First-principles data

When BV2 (P-3m1) is calculated with PET-MAD-S 1.6 (machine-learned potential), the V/N is 11.4 A^3/atom.

When tetragonal Au3AgPt4W4 (I4mm) is calculated with GGA-PBEsol, the V/N is 15.8 A^3/atom.

We ran SevenNet-l3i5 (machine-learned potential) on rhombohedral HgCdO2 (R-3m) and found that its V/N is 17.4 A^3/atom. In the lab, HgCdO2 (C2/m) shows a volume of 15.04 Å³/atom (diffraction).

When orthorhombic AlRu4Ti2Hf (Pmmm) is calculated with r²SCAN, the V/N is 14.8 A^3/atom.

We ran r²SCAN on triclinic Ba2Sb2As3P (P1) and found that its V/N is 29.8 A^3/atom.

When rhombohedral PtPd2CoSe6 (R-3) is calculated with OFR2, the V/N is 19.0 A^3/atom.

We ran SevenNet-0 (machine-learned potential) on orthorhombic PdRb2O2 (Immm) and found that its V/N is 19.2 A^3/atom.

When monoclinic Ni6Pt3Cu5 (Cm) is calculated with PET-OMat-S (machine-learned potential), the V/N is 12.3 A^3/atom.

When orthorhombic RbSb (P2_12_12_1) is calculated with PET-OMAD-S (machine-learned potential), the V/N is 41.8 A^3/atom. Experimentally, it has a volume of 42.17 Å³/atom (diffraction).

We ran PET-OMat-S+D3(BJ) (machine-learned potential) on ZrSnS4 (C2/c) and found that its V/N is 22.4 A^3/atom.

We ran r2SCAN+SOC on tetragonal Ru2WSi (P4/mmm) and found that its V/N is 13.5 A^3/atom.

When orthorhombic CuPd2Zr (Pmmn) is calculated with r2SCAN+rVV10, the V/N is 15.4 A^3/atom.

When monoclinic Al2Co2TaTi (Pm) is calculated with GGA-PBEsol, the V/N is 13.6 A^3/atom.

When Hf3Zr2ScCoBi2 (Ama2) is calculated with HSE, the V/N is 21.5 A^3/atom.

We ran HSE06+D3 on orthorhombic AlSe (Cmcm) and found that its V/N is 25.4 A^3/atom.

We ran r²SCAN on monoclinic ZnHgCdS3 (P2_1) and found that its V/N is 23.4 A^3/atom.

When elpasolite FeNaCs2Cl6 is calculated with HSE, the V/N is 28.5 A^3/atom. In experiments on FeNaCs2Cl6 (Fm-3m), the volume is 27.64 Å³/atom (300 K, diffraction).

When Ti2IrGe2 (P4/mnc) is calculated with r²SCAN, the V/N is 15.3 A^3/atom.

When hexagonal PtLa2Se (P6_3/mmc) is calculated with r²SCAN, the V/N is 28.9 A^3/atom.

When Ba3Sr3Bi2SbCl3 (Cm) is calculated with PET-MAD-S 1.6 (machine-learned potential), the V/N is 38.5 A^3/atom.

When orthorhombic Ru2ScAs2 (Fmmm) is calculated with GGA-PBEsol, the V/N is 16.5 A^3/atom.

We ran r²SCAN on hexagonal IrLa (P6_3/mmc) and found that its V/N is 25.1 A^3/atom.

We ran PBEsol+D3(BJ) on CaCdC4N4S4 (C2) and found that its V/N is 17.6 A^3/atom.

When trigonal MgAs2O6 (P-31m) is calculated with GGA-PBEsol, the V/N is 10.1 A^3/atom.

We ran r²SCAN on monoclinic Ca3SrCdO5 (Cm) and found that its V/N is 14.4 A^3/atom.

We ran PET-OMat-S (machine-learned potential) on Na2LaYS4 (P2/m) and found that its V/N is 24.4 A^3/atom.

We ran rev-vdW-DF2 on 3R-NbSe2 and found that its V/N is 21.8 A^3/atom. Experiment gives NbSe2 (R3m) a volume of 21.62 Å³/atom (diffraction).

When monoclinic NbTaIn2O8 (C2) is calculated with GGA-PBEsol, the V/N is 12.1 A^3/atom.

When Ti4Ru (R-3m) is calculated with PET-OMat-S (machine-learned potential), the V/N is 16.1 A^3/atom.

When cubic HfSi (Fm-3m) is calculated with AM05, the V/N is 18.5 A^3/atom. Measurements on HfSi (Pnma) find a volume of 16.97 Å³/atom (diffraction).

We ran MACE-MPA-0 (machine-learned potential) on monoclinic Bi4SiGeO10 (Cm) and found that its V/N is 14.9 A^3/atom.

When monoclinic Mg4Te3S (Cm) is calculated with GGA-PBEsol, the V/N is 30.3 A^3/atom.